Relaxed structures from a DFT study of Ag on Mo's site in MoTe2 (P63/mmc)

They can include metastable forms and reference structures, such as a clean host or a free molecule. Learned potentials proposed many of the starting structures, and made any amorphous part.

A periodic cell (AgMo17Te36, charge -3, atomic moments summing to 1.7 μB), relaxed in r2SCAN+rVV10 with forces of up to 0.10 eV/Å left:
54
Lattice="10.6266 0 0 5.3133 9.2029 0 0 0 14.1809" pbc="T T T"
Te 5.335 0.979 1.606
Te 12.378 7.212 1.639
Te 1.901 0.959 1.719
Te 10.625 4.222 1.721
Te 8.895 7.193 1.685
Te 8.766 0.983 1.77
Te 3.476 4.058 1.833
Te 7.109 4.088 1.784
Te 5.32 7.162 1.77
Mo 3.738 1.903 3.544
Ag 10.598 1.948 3.543
Mo 6.893 1.977 3.541
Mo 5.318 5.117 3.542
Mo 8.86 5.268 3.545
Mo 12.35 5.331 3.539
Mo 7.184 8.101 3.54
Mo 14.057 8.066 3.545
Mo 10.671 8.232 3.542
Te 8.764 0.985 5.317
Te 3.474 4.059 5.25
Te 7.108 4.089 5.3
Te 5.321 7.163 5.317
Te 1.896 0.965 5.353
Te 10.622 4.23 5.377
Te 8.893 7.197 5.399
Te 12.375 7.205 5.446
Te 5.339 0.978 5.478
Te 3.541 2.048 8.829
Te 7.088 2.049 8.834
Te 10.631 2.05 8.846
Te 5.31 5.112 8.837
Te 8.855 5.116 8.818
Te 12.395 5.113 8.818
Te 7.082 8.18 8.823
Te 14.174 8.188 8.827
Te 10.62 8.182 8.855
Mo 1.791 1.015 10.631
Mo 5.316 1.043 10.636
Mo 8.85 1.023 10.631
Mo 3.532 4.09 10.632
Mo 7.097 4.094 10.631
Mo 10.627 4.121 10.633
Mo 8.838 7.148 10.632
Mo 5.319 7.169 10.632
Mo 12.415 7.151 10.627
Te 3.539 2.047 12.44
Te 7.092 2.048 12.437
Te 10.63 2.051 12.419
Te 5.311 5.111 12.425
Te 8.853 5.113 12.444
Te 12.397 5.114 12.44
Te 7.084 8.18 12.44
Te 10.625 8.174 12.409
Te 14.172 8.184 12.428

A periodic cell (AgMo37Te76, charge -1, atomic moments summing to 1.8 μB), relaxed in r2SCAN+rVV10:
114
Lattice="-12.3977 -9.2029 0 -14.1688 6.1353 0 -7.0844 0 -14.1809" pbc="T T T"
Te -17.508 -8.192 -12.481
Te -28.229 -2.055 -12.501
Te -10.722 -2.055 -12.468
Te -17.732 -1.931 -12.477
Te -12.49 1.028 -12.488
Te -9.092 0.974 -12.516
Te -17.651 4.109 -12.477
Te -26.533 -5.086 -12.417
Te -22.985 -5.061 -12.388
Te -16.009 -5.074 -12.359
Te -24.759 -1.996 -12.418
Te -21.243 -1.964 -12.436
Te -14.217 -2.021 -12.419
Te -26.594 1.043 -12.432
Te -23.043 1.086 -12.437
Te -19.498 1.093 -12.417
Te -15.964 1.072 -12.431
Te -21.274 4.159 -12.437
Te -19.463 -5.06 -12.289
Ag -19.499 -7.676 -10.775
Mo -8.982 -1.045 -10.672
Mo -19.39 5.087 -10.67
Mo -15.719 -7.205 -10.644
Mo -28.317 -4.053 -10.637
Mo -14.171 -4.06 -10.626
Mo -24.781 -4.038 -10.622
Mo -21.28 -3.916 -10.579
Mo -17.729 -3.829 -10.596
Mo -26.55 -0.998 -10.627
Mo -19.473 -0.951 -10.617
Mo -15.983 -0.954 -10.628
Mo -12.441 -0.981 -10.638
Mo -23.002 -0.932 -10.627
Mo -24.834 2.075 -10.634
Mo -21.283 2.121 -10.645
Mo -17.711 2.117 -10.632
Mo -14.186 2.056 -10.632
Mo -10.82 2.054 -10.641
Te -17.622 -8.112 -8.914
Te -15.99 -5.092 -8.886
Te -7.104 -1.947 -8.887
Te -8.983 1.049 -8.907
Te -23.015 -5.083 -8.839
Te -12.415 -5.088 -8.826
Te -28.247 -2.055 -8.77
Te -24.761 -1.991 -8.834
Te -14.207 -2.015 -8.843
Te -10.692 -2.024 -8.826
Te -21.255 -1.922 -8.784
Te -12.48 1.026 -8.787
Te -23.037 1.105 -8.832
Te -19.507 1.115 -8.846
Te -15.964 1.082 -8.828
Te -17.683 4.142 -8.813
Te -14.151 4.115 -8.845
Te -19.461 -4.895 -8.75
Te -17.719 -1.899 -8.75
Te -19.481 -7.157 -5.351
Te -21.254 -4.085 -5.354
Te -10.628 2.042 -5.351
Te -15.935 -7.157 -5.339
Te -12.396 -7.158 -5.328
Te -24.796 -4.088 -5.339
Te -17.7 -4.086 -5.349
Te -14.166 -4.091 -5.34
Te -10.632 -4.093 -5.335
Te -23.029 -1.021 -5.333
Te -19.482 -1.019 -5.34
Te -15.933 -1.021 -5.334
Te -12.399 -1.028 -5.337
Te -8.859 -1.025 -5.348
Te -5.313 -1.023 -5.344
Te -21.26 2.044 -5.341
Te -17.714 2.044 -5.338
Te -14.172 2.049 -5.339
Te -15.938 5.11 -5.335
Mo -19.477 -5.106 -3.558
Mo -8.856 1.021 -3.553
Mo -14.169 -8.183 -3.536
Mo -23.02 -5.114 -3.549
Mo -15.935 -5.107 -3.542
Mo -12.401 -5.11 -3.533
Mo -8.86 -5.11 -3.539
Mo -14.167 -2.05 -3.537
Mo -24.794 -2.047 -3.534
Mo -21.252 -2.045 -3.545
Mo -17.708 -2.045 -3.545
Mo -10.625 -2.046 -3.541
Mo -7.087 -2.045 -3.547
Mo -19.487 1.025 -3.542
Mo -15.94 1.025 -3.539
Mo -12.4 1.023 -3.547
Mo -5.315 1.023 -3.548
Mo -17.713 4.089 -3.543
Mo -14.168 4.089 -3.539
Te -21.246 -4.095 -1.755
Te -8.852 -1.019 -1.75
Te -5.318 -1.022 -1.75
Te -10.624 2.041 -1.755
Te -7.087 2.051 -1.759
Te -15.946 -7.154 -1.748
Te -12.398 -7.159 -1.735
Te -24.788 -4.098 -1.744
Te -17.71 -4.091 -1.747
Te -14.166 -4.092 -1.731
Te -10.629 -4.088 -1.733
Te -7.089 -4.088 -1.743
Te -23.019 -1.022 -1.742
Te -19.479 -1.023 -1.749
Te -15.941 -1.023 -1.743
Te -12.397 -1.02 -1.745
Te -17.715 2.044 -1.746
Te -14.167 2.044 -1.742
Te -15.943 5.108 -1.741

A periodic cell (AgMo17Te36, charge -1, atomic moments summing to 1.6 μB), relaxed in r2SCAN+rVV10:
54
Lattice="10.6266 0 0 5.3133 9.2029 0 0 0 14.1809" pbc="T T T"
Te 5.303 0.941 1.574
Te 12.321 7.181 1.577
Te 8.888 7.169 1.653
Te 1.868 0.946 1.775
Te 8.707 0.949 1.842
Te 3.456 4.048 1.82
Te 7.058 4.085 1.765
Te 10.599 4.192 1.792
Te 5.293 7.159 1.776
Mo 3.725 1.903 3.537
Ag 10.588 1.941 3.537
Mo 6.81 1.994 3.537
Mo 5.284 5.101 3.539
Mo 8.789 5.26 3.537
Mo 12.359 5.353 3.539
Mo 13.965 7.985 3.539
Mo 7.201 8.061 3.539
Mo 10.653 8.19 3.538
Te 8.709 0.955 5.231
Te 1.867 0.946 5.301
Te 3.455 4.047 5.257
Te 7.06 4.084 5.31
Te 10.602 4.196 5.287
Te 5.292 7.159 5.303
Te 8.889 7.168 5.423
Te 5.3 0.943 5.499
Te 12.324 7.188 5.5
Te 3.546 2.046 8.833
Te 7.093 2.047 8.836
Te 10.633 2.045 8.827
Te 5.315 5.109 8.822
Te 8.857 5.107 8.831
Te 12.403 5.107 8.83
Te 7.085 8.176 8.83
Te 14.18 8.182 8.833
Te 10.627 8.179 8.85
Mo 1.78 1.022 10.626
Mo 5.322 1.032 10.63
Mo 8.869 1.028 10.627
Mo 3.552 4.094 10.627
Mo 7.087 4.096 10.627
Mo 10.633 4.093 10.627
Mo 5.322 7.153 10.627
Mo 8.854 7.152 10.628
Mo 12.413 7.155 10.626
Te 3.544 2.046 12.423
Te 7.095 2.047 12.422
Te 10.634 2.044 12.426
Te 5.314 5.111 12.431
Te 8.857 5.107 12.425
Te 12.403 5.107 12.422
Te 7.085 8.178 12.422
Te 10.63 8.174 12.408
Te 14.179 8.181 12.419

A periodic cell (AgMo37Te76, charge -1, atomic moments summing to 1.6 μB), relaxed in r2SCAN+rVV10 with forces of up to 0.16 eV/Å left:
114
Lattice="-12.3977 -9.2029 0 -14.1688 6.1353 0 -7.0844 0 -14.1809" pbc="T T T"
Te -28.276 -2.117 -12.497
Te -10.735 -2.097 -12.488
Te -21.277 -1.96 -12.479
Te -17.744 -1.963 -12.508
Te -12.471 0.962 -12.501
Te -17.662 4.048 -12.492
Te -17.618 -8.269 -12.39
Te -16.02 -5.153 -12.382
Te -26.558 -5.149 -12.419
Te -23.03 -5.124 -12.413
Te -19.516 -4.986 -12.365
Te -24.792 -2.05 -12.426
Te -14.225 -2.076 -12.414
Te -26.617 0.987 -12.437
Te -23.071 1.045 -12.431
Te -15.959 1.013 -12.432
Te -8.983 0.957 -12.366
Te -19.508 1.051 -12.414
Te -21.285 4.1 -12.408
Ag -19.492 -7.32 -10.638
Mo -15.772 -7.271 -10.637
Mo -28.342 -4.117 -10.636
Mo -24.801 -4.096 -10.636
Mo -14.201 -4.129 -10.636
Mo -21.345 -3.912 -10.638
Mo -17.723 -3.873 -10.636
Mo -9.026 -1.184 -10.634
Mo -26.585 -1.059 -10.636
Mo -23.028 -0.988 -10.635
Mo -19.491 -1.011 -10.635
Mo -16.006 -1.022 -10.635
Mo -12.436 -1.032 -10.634
Mo -24.873 2.037 -10.634
Mo -14.169 1.983 -10.635
Mo -10.848 2.003 -10.634
Mo -21.3 2.052 -10.635
Mo -17.699 2.065 -10.634
Mo -19.375 4.96 -10.637
Te -17.621 -8.267 -8.884
Te -16.019 -5.156 -8.891
Te -23.03 -5.122 -8.859
Te -19.515 -4.984 -8.905
Te -14.226 -2.077 -8.856
Te -8.98 0.96 -8.913
Te -19.508 1.051 -8.856
Te -21.284 4.099 -8.862
Te -14.16 4.055 -8.853
Te -12.45 -5.15 -8.834
Te -28.277 -2.117 -8.775
Te -24.793 -2.051 -8.845
Te -10.735 -2.098 -8.78
Te -21.277 -1.964 -8.792
Te -17.744 -1.964 -8.762
Te -23.07 1.045 -8.838
Te -15.958 1.013 -8.837
Te -12.472 0.963 -8.767
Te -17.663 4.05 -8.779
Te -19.479 -7.157 -5.353
Te -15.936 -7.157 -5.342
Te -12.395 -7.155 -5.333
Te -24.797 -4.088 -5.34
Te -21.253 -4.086 -5.349
Te -17.708 -4.088 -5.349
Te -14.17 -4.089 -5.341
Te -10.63 -4.093 -5.335
Te -23.029 -1.021 -5.336
Te -19.484 -1.018 -5.341
Te -15.936 -1.019 -5.338
Te -12.401 -1.026 -5.337
Te -8.858 -1.023 -5.347
Te -5.312 -1.024 -5.344
Te -21.258 2.042 -5.345
Te -17.712 2.044 -5.339
Te -10.625 2.046 -5.349
Te -14.171 2.051 -5.339
Te -15.936 5.112 -5.336
Mo -19.479 -5.11 -3.554
Mo -8.852 1.024 -3.553
Mo -14.167 -8.179 -3.541
Mo -23.023 -5.111 -3.548
Mo -15.94 -5.109 -3.545
Mo -12.401 -5.11 -3.537
Mo -8.857 -5.112 -3.539
Mo -24.795 -2.045 -3.537
Mo -21.254 -2.044 -3.545
Mo -17.711 -2.044 -3.547
Mo -14.171 -2.047 -3.539
Mo -10.626 -2.044 -3.543
Mo -7.087 -2.048 -3.55
Mo -19.487 1.026 -3.543
Mo -15.939 1.026 -3.541
Mo -12.399 1.026 -3.549
Mo -5.314 1.024 -3.549
Mo -17.71 4.091 -3.543
Mo -14.167 4.092 -3.538
Te -21.248 -4.094 -1.754
Te -19.48 -1.022 -1.751
Te -8.851 -1.019 -1.753
Te -5.318 -1.023 -1.754
Te -10.623 2.043 -1.755
Te -7.084 2.049 -1.755
Te -15.941 -7.157 -1.748
Te -12.398 -7.157 -1.739
Te -24.79 -4.093 -1.742
Te -17.712 -4.089 -1.749
Te -14.171 -4.091 -1.738
Te -10.628 -4.088 -1.74
Te -7.087 -4.089 -1.744
Te -23.023 -1.025 -1.74
Te -15.944 -1.021 -1.746
Te -12.398 -1.017 -1.749
Te -17.713 2.045 -1.748
Te -14.166 2.046 -1.742
Te -15.941 5.115 -1.741

A periodic cell (AgMo37Te76, charge -1, atomic moments summing to 1.5 μB), relaxed in r2SCAN+rVV10:
114
Lattice="-12.3977 -9.2029 0 -14.1688 6.1353 0 -7.0844 0 -14.1809" pbc="T T T"
Te -28.29 -2.038 -12.486
Te -10.742 -2.026 -12.486
Te -21.286 -1.898 -12.485
Te -17.758 -1.905 -12.505
Te -12.488 1.04 -12.484
Te -17.669 4.115 -12.492
Te -26.57 -5.072 -12.421
Te -23.045 -5.061 -12.411
Te -15.994 -5.078 -12.408
Te -19.505 -4.895 -12.415
Te -24.795 -1.986 -12.438
Te -14.234 -2.003 -12.416
Te -9.022 0.997 -12.427
Te -26.617 1.052 -12.43
Te -23.072 1.113 -12.434
Te -19.513 1.122 -12.412
Te -15.964 1.077 -12.44
Te -21.285 4.186 -12.406
Te -17.683 -8.146 -12.291
Mo -15.778 -7.158 -10.637
Ag -19.974 -6.835 -10.635
Mo -14.212 -4.054 -10.637
Mo -28.355 -4.046 -10.637
Mo -24.806 -4.022 -10.639
Mo -21.338 -3.849 -10.641
Mo -17.685 -3.831 -10.64
Mo -9.027 -1.101 -10.634
Mo -26.573 -1.005 -10.638
Mo -19.511 -0.951 -10.639
Mo -16.018 -0.956 -10.637
Mo -12.45 -0.964 -10.635
Mo -23.034 -0.932 -10.64
Mo -24.867 2.106 -10.637
Mo -21.308 2.131 -10.638
Mo -17.694 2.125 -10.637
Mo -14.191 2.063 -10.636
Mo -10.825 2.06 -10.634
Mo -19.371 5.037 -10.635
Te -17.685 -8.145 -8.979
Te -23.043 -5.055 -8.865
Te -15.995 -5.078 -8.869
Te -19.503 -4.889 -8.855
Te -14.236 -2.006 -8.857
Te -7.115 -1.952 -8.864
Te -19.514 1.121 -8.864
Te -14.172 4.134 -8.855
Te -12.449 -5.084 -8.844
Te -28.289 -2.036 -8.789
Te -24.793 -1.987 -8.839
Te -10.743 -2.028 -8.785
Te -21.286 -1.901 -8.795
Te -17.761 -1.908 -8.771
Te -12.491 1.04 -8.787
Te -9.02 1.001 -8.849
Te -23.072 1.111 -8.844
Te -15.964 1.077 -8.833
Te -17.669 4.114 -8.781
Te -19.477 -7.159 -5.355
Te -15.938 -7.161 -5.353
Te -8.857 -1.025 -5.35
Te -5.31 -1.021 -5.351
Te -12.394 -7.158 -5.338
Te -24.795 -4.089 -5.343
Te -21.255 -4.087 -5.345
Te -17.708 -4.089 -5.35
Te -14.166 -4.09 -5.346
Te -10.627 -4.096 -5.34
Te -23.026 -1.022 -5.337
Te -19.483 -1.019 -5.341
Te -15.935 -1.019 -5.342
Te -12.399 -1.026 -5.344
Te -21.255 2.04 -5.346
Te -17.711 2.043 -5.344
Te -10.627 2.049 -5.35
Te -14.169 2.052 -5.341
Te -15.934 5.112 -5.34
Mo -19.478 -5.112 -3.555
Mo -15.939 -5.113 -3.552
Mo -7.083 -2.047 -3.554
Mo -12.397 1.024 -3.551
Mo -8.853 1.024 -3.556
Mo -5.311 1.024 -3.552
Mo -14.169 -8.178 -3.545
Mo -23.025 -5.111 -3.545
Mo -12.399 -5.112 -3.542
Mo -8.854 -5.115 -3.541
Mo -24.793 -2.046 -3.541
Mo -21.253 -2.043 -3.543
Mo -17.709 -2.045 -3.549
Mo -14.169 -2.046 -3.545
Mo -10.626 -2.045 -3.548
Mo -19.482 1.025 -3.545
Mo -15.938 1.026 -3.545
Mo -17.71 4.091 -3.548
Mo -14.164 4.094 -3.54
Te -15.942 -7.155 -1.751
Te -21.246 -4.095 -1.753
Te -17.709 -4.092 -1.752
Te -12.396 -1.019 -1.753
Te -8.851 -1.02 -1.757
Te -5.316 -1.023 -1.756
Te -10.623 2.041 -1.755
Te -7.083 2.046 -1.758
Te -12.396 -7.159 -1.743
Te -24.79 -4.088 -1.739
Te -14.171 -4.091 -1.747
Te -10.626 -4.09 -1.746
Te -7.082 -4.088 -1.747
Te -23.025 -1.027 -1.739
Te -19.477 -1.022 -1.75
Te -15.94 -1.02 -1.75
Te -17.71 2.046 -1.749
Te -14.165 2.046 -1.745
Te -15.941 5.114 -1.747

A periodic cell (AgMo37Te76, charge -1, atomic moments summing to 1.6 μB), relaxed in r2SCAN+rVV10:
114
Lattice="-12.3977 -9.2029 0 -14.1688 6.1353 0 -7.0844 0 -14.1809" pbc="T T T"
Te -28.284 -2.037 -12.503
Te -10.734 -2.019 -12.476
Te -21.291 -1.89 -12.476
Te -17.749 -1.882 -12.513
Te -12.479 1.044 -12.497
Te -17.682 4.129 -12.48
Te -26.569 -5.07 -12.423
Te -23.037 -5.06 -12.412
Te -16.02 -5.094 -12.382
Te -19.506 -4.874 -12.43
Te -24.807 -1.987 -12.439
Te -14.228 -2.006 -12.42
Te -8.992 0.992 -12.397
Te -26.624 1.055 -12.439
Te -23.083 1.111 -12.429
Te -19.511 1.124 -12.423
Te -15.96 1.083 -12.438
Te -21.287 4.153 -12.43
Te -17.685 -8.155 -12.31
Mo -15.765 -7.211 -10.638
Ag -19.892 -6.833 -10.638
Mo -14.208 -4.054 -10.639
Mo -28.347 -4.029 -10.638
Mo -24.81 -4.023 -10.64
Mo -21.331 -3.856 -10.642
Mo -17.726 -3.798 -10.641
Mo -8.989 -1.127 -10.635
Mo -26.587 -0.998 -10.639
Mo -16.009 -0.958 -10.638
Mo -12.448 -0.956 -10.637
Mo -23.051 -0.93 -10.639
Mo -19.498 -0.934 -10.639
Mo -24.887 2.108 -10.638
Mo -21.3 2.124 -10.638
Mo -17.699 2.123 -10.638
Mo -14.175 2.063 -10.637
Mo -10.832 2.058 -10.636
Mo -19.427 5.022 -10.637
Te -17.69 -8.152 -8.97
Te -23.036 -5.057 -8.866
Te -16.021 -5.094 -8.896
Te -14.228 -2.007 -8.855
Te -8.991 0.992 -8.883
Te -19.511 1.123 -8.854
Te -14.171 4.134 -8.854
Te -12.457 -5.081 -8.838
Te -19.506 -4.873 -8.847
Te -28.283 -2.037 -8.774
Te -24.807 -1.988 -8.84
Te -10.735 -2.023 -8.797
Te -7.117 -1.984 -8.843
Te -21.29 -1.892 -8.804
Te -17.752 -1.885 -8.766
Te -12.48 1.043 -8.777
Te -23.084 1.109 -8.848
Te -15.96 1.083 -8.837
Te -17.681 4.128 -8.796
Te -19.478 -7.159 -5.354
Te -15.941 -7.159 -5.351
Te -10.623 2.047 -5.351
Te -12.395 -7.157 -5.339
Te -24.795 -4.089 -5.344
Te -21.256 -4.086 -5.345
Te -17.706 -4.089 -5.348
Te -14.169 -4.09 -5.344
Te -10.627 -4.093 -5.339
Te -23.026 -1.022 -5.339
Te -19.484 -1.018 -5.34
Te -15.937 -1.02 -5.341
Te -12.4 -1.025 -5.341
Te -8.853 -1.024 -5.347
Te -5.31 -1.021 -5.348
Te -21.255 2.039 -5.346
Te -17.712 2.045 -5.342
Te -14.171 2.051 -5.341
Te -15.936 5.111 -5.338
Mo -19.48 -5.112 -3.555
Mo -7.083 -2.049 -3.551
Mo -12.397 1.026 -3.55
Mo -8.853 1.024 -3.553
Mo -14.169 -8.178 -3.546
Mo -23.026 -5.112 -3.547
Mo -15.939 -5.114 -3.548
Mo -12.4 -5.112 -3.541
Mo -8.855 -5.115 -3.541
Mo -24.795 -2.047 -3.541
Mo -21.255 -2.043 -3.543
Mo -17.71 -2.045 -3.548
Mo -14.171 -2.047 -3.543
Mo -10.626 -2.045 -3.547
Mo -19.484 1.025 -3.544
Mo -15.939 1.025 -3.543
Mo -5.313 1.024 -3.549
Mo -17.711 4.091 -3.545
Mo -14.164 4.092 -3.54
Te -21.249 -4.094 -1.753
Te -12.397 -1.018 -1.753
Te -8.85 -1.021 -1.755
Te -5.317 -1.022 -1.753
Te -10.624 2.044 -1.753
Te -7.085 2.049 -1.756
Te -15.939 -7.158 -1.748
Te -12.397 -7.159 -1.742
Te -24.791 -4.089 -1.74
Te -17.71 -4.092 -1.749
Te -14.171 -4.091 -1.745
Te -10.626 -4.089 -1.746
Te -7.085 -4.09 -1.744
Te -23.028 -1.026 -1.739
Te -19.479 -1.022 -1.75
Te -15.941 -1.021 -1.747
Te -17.71 2.046 -1.747
Te -14.165 2.044 -1.744
Te -15.938 5.116 -1.747

A periodic cell (AgMo37Te76, charge +1, atomic moments summing to 2.1 μB), relaxed in r2SCAN+rVV10:
114
Lattice="-12.3977 -9.2029 0 -14.1688 6.1353 0 -7.0844 0 -14.1809" pbc="T T T"
Te -28.282 -2.107 -12.489
Te -10.73 -2.107 -12.463
Te -21.271 -1.994 -12.474
Te -17.741 -1.992 -12.491
Te -12.498 0.963 -12.488
Te -17.688 4.041 -12.473
Te -17.579 -8.258 -12.426
Te -26.576 -5.144 -12.417
Te -23.035 -5.133 -12.407
Te -15.99 -5.138 -12.392
Te -24.798 -2.058 -12.425
Te -14.226 -2.073 -12.411
Te -9.057 0.935 -12.43
Te -26.606 0.99 -12.431
Te -23.06 1.019 -12.436
Te -19.51 1.017 -12.409
Te -15.97 1.009 -12.421
Te -21.287 4.082 -12.422
Te -19.498 -5.069 -12.285
Ag -19.518 -7.585 -10.669
Mo -15.774 -7.237 -10.629
Mo -28.36 -4.112 -10.629
Mo -24.812 -4.1 -10.628
Mo -14.188 -4.12 -10.625
Mo -21.338 -3.93 -10.616
Mo -17.688 -3.907 -10.617
Mo -26.587 -1.059 -10.628
Mo -8.994 -1.145 -10.639
Mo -23.026 -1.012 -10.63
Mo -19.498 -1.047 -10.62
Mo -16.005 -1.031 -10.621
Mo -12.443 -1.035 -10.627
Mo -24.842 2.018 -10.63
Mo -21.3 2.038 -10.632
Mo -17.724 2.05 -10.622
Mo -14.183 2.003 -10.624
Mo -10.838 1.993 -10.631
Mo -19.416 5.001 -10.638
Te -17.611 -8.235 -8.867
Te -15.983 -5.144 -8.856
Te -19.508 -5.015 -8.897
Te -9.028 0.952 -8.863
Te -21.29 4.089 -8.853
Te -23.042 -5.135 -8.845
Te -12.431 -5.15 -8.826
Te -28.284 -2.108 -8.768
Te -24.8 -2.054 -8.835
Te -14.219 -2.075 -8.836
Te -10.718 -2.101 -8.801
Te -21.281 -1.984 -8.772
Te -23.059 1.019 -8.826
Te -19.517 1.024 -8.841
Te -15.97 1.012 -8.821
Te -12.49 0.964 -8.77
Te -17.695 4.057 -8.786
Te -14.18 4.067 -8.836
Te -17.739 -1.987 -8.749
Te -19.479 -7.158 -5.348
Te -15.935 -7.157 -5.335
Te -12.395 -7.157 -5.329
Te -24.797 -4.087 -5.335
Te -21.251 -4.088 -5.345
Te -17.709 -4.091 -5.344
Te -14.167 -4.089 -5.335
Te -10.629 -4.092 -5.332
Te -23.028 -1.022 -5.33
Te -19.483 -1.018 -5.336
Te -15.935 -1.02 -5.333
Te -12.398 -1.027 -5.331
Te -8.857 -1.023 -5.342
Te -5.312 -1.023 -5.34
Te -21.257 2.044 -5.339
Te -17.712 2.045 -5.336
Te -10.625 2.045 -5.342
Te -14.17 2.05 -5.335
Te -15.937 5.112 -5.331
Mo -14.167 -8.18 -3.536
Mo -23.023 -5.112 -3.545
Mo -19.48 -5.113 -3.549
Mo -15.939 -5.11 -3.541
Mo -12.399 -5.112 -3.535
Mo -8.858 -5.11 -3.536
Mo -24.797 -2.046 -3.532
Mo -21.253 -2.045 -3.542
Mo -17.71 -2.045 -3.545
Mo -14.169 -2.047 -3.535
Mo -10.624 -2.046 -3.538
Mo -7.086 -2.046 -3.545
Mo -19.486 1.026 -3.54
Mo -15.939 1.025 -3.538
Mo -12.398 1.025 -3.543
Mo -8.852 1.023 -3.548
Mo -5.315 1.023 -3.545
Mo -17.712 4.09 -3.54
Mo -14.167 4.092 -3.535
Te -21.249 -4.094 -1.751
Te -5.317 -1.022 -1.75
Te -10.623 2.043 -1.75
Te -7.084 2.047 -1.751
Te -15.943 -7.155 -1.746
Te -12.397 -7.156 -1.734
Te -24.79 -4.094 -1.739
Te -17.712 -4.091 -1.747
Te -14.166 -4.093 -1.736
Te -10.629 -4.09 -1.736
Te -7.086 -4.087 -1.742
Te -23.022 -1.023 -1.741
Te -19.479 -1.022 -1.748
Te -15.942 -1.022 -1.744
Te -12.395 -1.019 -1.746
Te -8.851 -1.019 -1.748
Te -17.713 2.045 -1.745
Te -14.166 2.045 -1.741
Te -15.941 5.114 -1.74

A periodic cell (AgMo37Te76, charge +3), relaxed in r2SCAN+rVV10:
114
Lattice="-12.3977 -9.2029 0 -14.1688 6.1353 0 -7.0844 0 -14.1809" pbc="T T T"
Te -23.093 -5.026 -12.47
Te -28.288 -2.019 -12.461
Te -10.69 -2.012 -12.502
Te -21.286 -1.927 -12.47
Te -17.725 -1.939 -12.473
Te -12.457 1.061 -12.48
Te -21.273 4.119 -12.466
Te -17.671 4.096 -12.481
Te -17.567 -8.291 -12.429
Te -26.591 -5.082 -12.411
Te -15.986 -5.079 -12.408
Te -19.569 -4.883 -12.41
Te -24.821 -1.986 -12.421
Te -14.181 -1.993 -12.406
Te -26.588 1.083 -12.428
Te -23.073 1.082 -12.425
Te -19.517 1.078 -12.399
Te -15.97 1.063 -12.434
Te -8.859 1.097 -12.158
Mo -15.849 -7.184 -10.632
Ag -19.055 -6.884 -10.637
Mo -28.37 -4.045 -10.625
Mo -24.815 -4.039 -10.625
Mo -14.191 -4.05 -10.629
Mo -21.439 -3.906 -10.626
Mo -17.746 -3.915 -10.632
Mo -8.944 -1.184 -10.632
Mo -26.579 -0.963 -10.625
Mo -23.038 -0.956 -10.624
Mo -19.494 -0.996 -10.625
Mo -15.978 -0.969 -10.627
Mo -12.364 -0.95 -10.629
Mo -14.197 2.05 -10.627
Mo -24.823 2.144 -10.626
Mo -21.315 2.126 -10.626
Mo -17.716 2.113 -10.626
Mo -10.844 2.189 -10.628
Mo -19.442 4.955 -10.627
Te -8.86 1.1 -9.114
Te -15.988 -5.077 -8.854
Te -19.569 -4.89 -8.855
Te -19.516 1.079 -8.853
Te -17.574 -8.284 -8.837
Te -23.091 -5.031 -8.782
Te -12.423 -5.048 -8.823
Te -28.297 -2.016 -8.793
Te -24.82 -1.987 -8.828
Te -14.18 -1.992 -8.849
Te -10.686 -2.007 -8.755
Te -7.107 -2.013 -8.792
Te -21.284 -1.929 -8.779
Te -17.723 -1.945 -8.781
Te -23.072 1.084 -8.826
Te -15.97 1.062 -8.818
Te -12.457 1.059 -8.779
Te -17.673 4.097 -8.77
Te -14.194 4.119 -8.843
Te -19.482 -7.165 -5.343
Te -15.94 -7.158 -5.328
Te -12.397 -7.161 -5.331
Te -24.807 -4.088 -5.326
Te -21.256 -4.088 -5.339
Te -17.711 -4.092 -5.344
Te -14.174 -4.093 -5.33
Te -10.631 -4.099 -5.325
Te -23.034 -1.022 -5.328
Te -19.486 -1.017 -5.334
Te -15.943 -1.023 -5.336
Te -12.402 -1.026 -5.334
Te -8.855 -1.016 -5.336
Te -5.314 -1.03 -5.323
Te -21.262 2.039 -5.335
Te -17.717 2.046 -5.327
Te -14.176 2.049 -5.334
Te -10.616 2.035 -5.349
Te -15.945 5.109 -5.327
Mo -14.166 -8.18 -3.536
Mo -23.025 -5.123 -3.55
Mo -19.481 -5.119 -3.549
Mo -15.947 -5.112 -3.534
Mo -12.404 -5.121 -3.531
Mo -8.857 -5.116 -3.53
Mo -7.094 -2.054 -3.537
Mo -24.801 -2.041 -3.527
Mo -21.257 -2.046 -3.541
Mo -17.716 -2.048 -3.544
Mo -14.174 -2.044 -3.539
Mo -10.628 -2.043 -3.543
Mo -19.492 1.026 -3.535
Mo -15.942 1.019 -3.538
Mo -12.398 1.025 -3.549
Mo -8.855 1.025 -3.538
Mo -5.319 1.022 -3.535
Mo -17.71 4.091 -3.525
Mo -14.18 4.086 -3.531
Te -21.252 -4.097 -1.755
Te -15.936 -7.161 -1.739
Te -12.403 -7.16 -1.728
Te -24.791 -4.102 -1.748
Te -17.723 -4.09 -1.744
Te -14.175 -4.087 -1.742
Te -10.632 -4.087 -1.739
Te -7.091 -4.092 -1.731
Te -23.021 -1.028 -1.731
Te -19.485 -1.025 -1.747
Te -15.948 -1.025 -1.743
Te -12.399 -1.018 -1.749
Te -8.859 -1.023 -1.745
Te -5.323 -1.025 -1.743
Te -17.714 2.038 -1.74
Te -14.168 2.037 -1.741
Te -10.632 2.041 -1.747
Te -7.088 2.049 -1.743
Te -15.941 5.123 -1.732
